Ni8GeSi7 (#6) (uniaxial strain ε = +3.6% along [001]) was studied in DFT (PBE), where its density of states within about 0.4 eV of the Fermi energy equals 0.326 states/eV per atom and its uniaxial stress σ (positive in tension) equals 3.260 GPa.

Within DFT (PBEsol), ilmenite FeTiO3 is found to have a lattice parameter a of 5.024 Å, a c lattice constant of 13.87 Å, a density of 4.987 g cm⁻³, a mean nearest-neighbour distance of 1.922 Å and a d_min(Fe–any atom) of 2.024 Å. Experimentally, it has a = 5.087, c = 14.042 Å (ilmenite) and a density of 4.72 g/cm³ (ilmenite, from specific gravity).

Within MACE-MPA-0 (machine-learned potential), SnAl2Mg3O8 (#8) is found to have a V/N of 11.0 A^3/atom.

ZnPb2SnO5 (P3m1) (+0.8% biaxial strain in the (0001) plane) was studied in rev-vdW-DF2, where its calculated energy band gap equals 0.00 eV.

Within DFT (PBE), Ti3GaN4 (Pm-3m) (on the lattice of ScTi3N4) is found to have a mean nearest-neighbour distance of 2.155 Å and an average of the 6 shortest interatomic distances from the Ga site of 2.155 Å.

CuO (#186) was studied in r2SCAN meta-GGA, where its V/N equals 11.1 A^3/atom. Measurements on CuO (C2/c) find a volume of 10.13 Å³/atom (diffraction).

FeSrGe (#63) was studied in DFT (PBE), where its magnetization M equals 0.00 μ_B/atom.

Within DFT (PBE), Li4ScNbN4 (P2/m) (-3% uniaxial strain along [100]) is found to have an electron effective mass m* of 0.62 m0.

3R-WS2 (#160) (-4.5% (0001) biaxial strain, out-of-plane dimension fixed) was studied in GW (G0W0@PBEsol), where its calculated energy band gap equals 1.27 eV. Experimentally, unstrained WS2 (3R, R3m) has an optical gap of 2.07 eV.

Within MACE-MPA-0 (machine-learned potential), In4PBi3 (#38) (uniaxial strain ε = -0.5% along [010]) is found to have a V/N of 29.0 A^3/atom.

β-Sn3N4 (#176) was studied in MACE-MPA-0 (machine-learned potential), where its V/N equals 17.1 A^3/atom.

Within LAK, VTiCN (#123) (using the TiNbCN cell parameters) is found to have a density of states within about 0.2 eV of the Fermi energy of 0.657 states/eV per atom and an avg. Fermi velocity vF of 4.010 10⁵ m/s.

Within DFT (PBE), CuBiSeO (#129) (uniaxial strain ε = -0.8% along [100]) is found to have an elastic strain energy of 0.504 meV per atom.

Zn2MgS2Se (#156) was studied in DFT (PBEsol), where its calculated smallest direct gap equals 1.565 eV.

Within DFT-LDA, GeScSbTe4 (#160) (ε_biax = -1.6% in the (0001) plane) (remark: doubtful) is found to have a density of states within about 0.2 eV of the Fermi energy of 0.112 states/eV per atom.

Within WC, ζ-Zn13Fe is found to have a calculated energy band gap of 0.00 eV.